First-principles data

CaV₂O₅ (P2₁/m), substitutional Sc on the Ca site, 1 in every 4 substituted; SCAN+rVV10; calculated largest gap near EF 0.815 eV; calculated energy separation between the highest filled and lowest empty states 0.000 eV
Hf₃Sn₂S₂Se₈ (P3̄m1); r2SCAN+D3(BJ)-ATM; calculated largest gap near EF 0.474 eV; calculated energy separation between the highest filled and lowest empty states 0.474 eV
KTO (Pm3̄m); LAK; calculated largest gap near EF 2.834 eV; calculated energy separation between the highest filled and lowest empty states 2.834 eV [measured: band gap = 3.5 eV (powder, diffuse reflectance)]
CaPS3 (P21/c), C substituting for P, 1 in 8; r2SCAN+rVV10; calculated largest gap near EF 2.570 eV; calculated energy separation between the highest filled and lowest empty states 0.951 eV
Ba₂SrCaS₄ (P2/m), substitutional Se on the S site (next to 3 Ba, 2 Ca and 1 Sr), 6.25% Se doping; DFT-HSE06; calculated largest gap near EF 3.082 eV; calculated energy separation between the highest filled and lowest empty states 3.082 eV
YLuO₃ (R3̄); DFT-HSE06; calculated largest gap near EF 6.021 eV; calculated energy separation between the highest filled and lowest empty states 6.021 eV
HfZrGe₂O₈ (Pm), substitutional Ga on the Ge site (site 2 of 2), 1 in every 8 substituted; DFT-r2SCAN; calculated largest gap near EF 2.872 eV; calculated energy separation between the highest filled and lowest empty states 0.000 eV
2H-YCuO₂ (P6₃/mmc), substitutional Sr on the Y site, 1 in every 8 substituted; optB86b-vdW; calculated largest gap near EF 2.783 eV; calculated energy separation between the highest filled and lowest empty states 0.000 eV [measured: undoped YCuO2 (phase not stated): optical gap = 3.5 eV]
InGa7Se6S2 (P3m1), Zn substituting for In, 1 in 4; HSE06+D3(BJ); calculated largest gap near EF 1.399 eV; calculated energy separation between the highest filled and lowest empty states 0.000 eV
Ag2HgGeS2Se2 (C2); MVS; calculated largest gap near EF 1.010 eV; calculated energy separation between the highest filled and lowest empty states 1.010 eV
Ga₃AlSiO₈ (Cm), substitutional Cl on the O site (site 2 of 8), 1 in every 16 substituted; AM05; calculated largest gap near EF 2.530 eV; calculated energy separation between the highest filled and lowest empty states 0.000 eV
rhombohedral LaAlO3 (R-3c), Nb substituting for La, 1 in 8; DFT-PBEsol; calculated largest gap near EF 2.901 eV; calculated energy separation between the highest filled and lowest empty states 0.215 eV [measured: undoped LaAlO3 (R-3c): band gap = 5.6 eV (single crystal, optical measurement)]
SrTa₂V₂O₁₁ (Cm), substitutional Nb on the vanadium site (site 2 of 2), 1 in every 4 substituted; DFT-HSE06; calculated largest gap near EF 4.345 eV; calculated energy separation between the highest filled and lowest empty states 4.345 eV
Fr₄AuBr₃ (Cmmm), substitutional Cu on the Au site, 1 in every 4 substituted; RS-DDH; calculated largest gap near EF 3.985 eV; calculated energy separation between the highest filled and lowest empty states 3.985 eV
Cu₂TlInS₄ (I4̄); DFT-HSE06 (remark: doubtful); calculated largest gap near EF 0.537 eV
shortite Na₂Ca₂C₃O₉; DFT-HSE06; calculated largest gap near EF 6.569 eV; calculated energy separation between the highest filled and lowest empty states 6.569 eV [measured: optical gap = 6.05 eV (powder, UV cutoff edge in diffuse reflectance)]
CuInSiO₄ (Imma), substitutional Bi on the Si site, 1 in every 6 substituted; DFT-r2SCAN; calculated largest gap near EF 0.337 eV; calculated energy separation between the highest filled and lowest empty states 0.041 eV
MgCu₂SiS₄ (Pmn2₁), substitutional Se on the Si site, 1 in every 4 substituted; HLE16; calculated largest gap near EF 1.242 eV; calculated energy separation between the highest filled and lowest empty states 1.242 eV [measured: undoped MgCu2SiS4 (Pmn21): optical gap = 3.2 eV (at an unstated temperature, by diffuse reflectance)]
Ba₂CaSnSe₄ (P2/m), substitutional Br on the Se site (next to 3 Ba, 1 Ca and 2 Sn), 1 in every 16 substituted; DFT-PBEsol; calculated largest gap near EF 1.368 eV; calculated energy separation between the highest filled and lowest empty states 0.000 eV
LuAlO3 (Imma), neutral O vacancy (3-fold site), 40-atom cell; optB88-vdW; calculated largest gap near EF 2.628 eV; calculated energy separation between the highest filled and lowest empty states 1.852 eV
YScAs₂O₈ (I4̄m2), neutral antisite Y on the Sc sublattice, calculated in a cell of 48 atoms; DFT-HSE06; calculated largest gap near EF 6.152 eV; calculated energy separation between the highest filled and lowest empty states 6.152 eV
Sc₃Ga₂Al₃N₈ (P3m1), neutral missing Ga atom (site 1 of 2), calculated in a cell of 64 atoms; DFT (LDA) (remark: doubtful); calculated largest gap near EF 1.057 eV
BiCrS₃ (P1̄), substitutional Pb on the Bi site, 1 in every 6 substituted; B3PW91; calculated largest gap near EF 0.655 eV; total magnetization of the cell 17 μ_B; maximum local spin moment 3.072 μ_B
Sr₂HfSnO₆ (P2₁/c), neutral missing Sr atom, calculated in a cell of 40 atoms; optPBE-vdW; calculated largest gap near EF 4.223 eV; calculated energy separation between the highest filled and lowest empty states 0.000 eV